Q: What does r2SCAN+SOC give for Hf2InN in R-3m, #166?
A: The formation energy from the elements is -1.1 eV atom⁻¹.

Task: estimate the r²SCAN result for Br6CsSbZn in P312, #149.
Answer: V/N 39 Å^3/atom

Q: What does GGA-PBEsol give for AgGaHfPd in F-43m, #216 (on the lattice of HfPdCuGa)?
A: The electronic density of states near the Fermi level (within about 0.2 eV) is 0.331 states/eV per atom, the ⟨v_F⟩ is 5.584 10⁵ m/s, the Drude plasma energy ħω_p averaged over directions is 4.291 eV and the ⟨ρλ⟩ (orientational average) is 15.68 10⁻¹⁶ Ω m².

Q: What does r²SCAN give for FeSi-type RuSi in P213 (-2% biaxial strain in the (111) plane)?
A: The unit-cell parameter a is 4.667 angstrom, the density is 8.448 g cm⁻³, the average nearest-neighbor distance is 2.368 angstrom, the minimum first-shell distance around Si is 2.359 angstrom, the distance from Si to its farthest first-shell neighbor is 2.954 angstrom and the lattice strain perpendicular to the (111) planes is 1.293 %.
Experimentally, unstrained RuSi (FeSi type, P213) has a density of 8.25 g/cm³. Experimentally, unstrained RuSi (cubic, T^4, P213) has a = 4.7 Å.

Q: What does r²SCAN give for Sb2Ta3 in R-3m, #166 (on the lattice of Sc3Sb2)?
A: The electronic density of states near the Fermi level (within about 0.2 eV) is 0.668 states/eV per atom.

Task: estimate the GGA-PBEsol result for CuGaPdZn in F-43m, #216.
Answer: elastic stiffness c44 73.96 GPa, Drude plasma energy ħω_p averaged over directions 8.651 eV, ⟨ρλ⟩ (orientational average) 7.675 10⁻¹⁶ Ω m² and Poisson's ratio (Voigt–Reuss–Hill average) 0.415

Q: What does GGA-PBEsol give for In2Li2S3Se in C2, #5?
A: The formation energy from the elements is -0.9 eV atom⁻¹.

Q: What does LDA give for Au2CuSn in P4/mmm?
A: The V/N is 17 Å^3/atom.

Task: estimate the HISS result for AlGaIr4Si2Sr4 in I4mm, #107.
Answer: calculated E_g 0.0 eV

Task: estimate the GGA-PBEsol result for ordered Al0.8Ga0.2As in Imm2, #44.
Answer: formation energy from the elements -0.4 eV atom⁻¹

Task: estimate the GGA-PBEsol result for CaNaP in F-43m, #216 (remark: without LO-TO splitting).
Answer: highest-frequency Γ mode without LO–TO splitting 234 cm⁻¹

Task: estimate the r²SCAN result for CuPd5Zn2 in I4/mmm, #139 (on the lattice of Pd5Au2Cu).
Answer: bulk resistivity at room temperature 15 uOhm cm

Q: What does LDA give for CdMgO4Zn2 in I-42m, #121 (remark: doubtful: it includes the strain energy of another functional's geometry)?
A: The formation energy from the elements is -1.8 eV atom⁻¹.

Q: What does SevenNet-0 (machine-learned potential) give for Mg2Zn5Se2Te5 in R3m?
A: The lowest Γ-point phonon frequency excluding acoustic modes (imaginary reported as negative) is 21.18 cm⁻¹.

Q: What does PET-OMat-S (machine-learned potential) give for ZnTe in P42/mnm?
A: The isotropic average of the lattice thermal conductivity tensor at 300 K is 5.385 W/m·K, the lattice thermal conductivity perpendicular to the c axis at 300 K is 4.703 W/m·K, the lattice thermal conductivity parallel to c (300 K) is 6.751 W/m·K and the lattice thermal conductivity (κ_xx + κ_yy + κ_zz)/3 at 300 K with one isotope per element is 5.517 W/m·K.
In the lab, ZnTe (F-43m) shows a thermal conductivity of 18 W/(m K) (300 K).

Task: estimate the HSE result for AgCd2GaSe4 in I-42m.
Answer: calculated minimum direct band gap 1.403 eV and hole conductivity effective mass (directional harmonic mean) 0.328 m_e
As measured, AgCd2GaSe4 (Pmn21) has a band gap of 1.7 eV (293 K, optical absorption edge).

Q: What does r²SCAN give for MnO7P2Zn in C2, #5?
A: The bulk modulus K is 134 GPa.

Task: estimate the GGA-PBEsol result for CdTi in P-6m2 (on the lattice of MgTi).
Answer: 300 K lattice-scattering resistivity in the basal plane 47.87 uOhm cm, phonon-induced electrical resistivity in the c direction at 300 K 766.9 uOhm cm, dimensionless electron–phonon coupling λ_el-ph 0.759 and conduction-electron mean free path at 300 K 4.468 nm

Task: estimate the HSE result for Se4WZn in C2/c, #15 (at 3 GPa).
Answer: calculated E_g 0.0 eV

Task: estimate the PET-OMat-S (machine-learned potential) result for Al5AsPSb3 in R3m, #160.
Answer: bulk modulus K 56 GPa

Task: estimate the PBEsol+SOC result for Co2IrSi3 in P4/mmm.
Answer: electronic density of states near the Fermi level (within about 0.2 eV) 0.676 states/eV per atom

Q: What does HSE give for Ag2CuW in Pmmm, #47?
A: The electronic density of states near the Fermi level (within about 0.2 eV) is 0.384 states/eV per atom and the ⟨v_F⟩ is 5.664 10⁵ m/s.

Task: estimate the HSE result for CoS3Ti2 in P6322, #182 (remark: not the ground state).
Answer: largest local spin magnetic moment μ_spin 1.953 μ_B

Q: What does GGA-PBEsol give for ordered Mg0.25Hg0.75S in P3m1, #156 (remark: without LO-TO splitting)?
A: The highest-frequency Γ mode without LO–TO splitting is 339 cm⁻¹.

Task: estimate the r2SCAN+rVV10 result for CaO6Sn2Sr in Pmc21, #26.
Answer: calculated E_g 2.9 eV

Q: What does GGA-PBEsol give for B2H6Ra in R3m, #160?
A: The bulk modulus K is 23 GPa.

Task: estimate the GGA-PBEsol result for K2AgF3 in Immm.
Answer: lowest Γ-point phonon frequency excluding acoustic modes (imaginary reported as negative) 61.23 cm⁻¹, average electronic part of the relative permittivity 2.535 and polarization-averaged long-wavelength refractive index 1.592

Q: What does r²SCAN give for AlNaTe2 in P-3m1, #164?
A: The density is 4.688 g cm⁻³, the average nearest-neighbor distance is 2.921 angstrom, the unit-cell parameter a is 4.090 angstrom, the cell length c is 7.460 angstrom and the mean bond length between the Al site and its 6 nearest neighbours is 2.823 angstrom.

Task: estimate the DD-RSH-CAM+SOC result for Bi2O6Sr in P-31m, #162.
Answer: calculated E_g 4.2 eV
When it is measured, the band gap is 1.93 eV (PbSb2O6 type).

Task: estimate the HSE06+D3 result for MgSnO3 in P21/m.
Answer: density 4.658 g cm⁻³, average nearest-neighbor distance 1.962 angstrom, unit-cell parameter a 5.701 angstrom, cell length b 3.235 angstrom, cell length c 7.778 angstrom and conventional unit cell angle β 108.3 °

Task: estimate the r²SCAN result for L12 TaRh3 in Pm-3m (+2.4% uniaxial strain along [001]).
Answer: lowest Γ-point phonon frequency excluding acoustic modes (imaginary reported as negative) 112.3 cm⁻¹

Task: estimate the GGA-PBEsol result for ordered Sn0.5Si2.5C in Amm2, #38.
Answer: bulk modulus K 112 GPa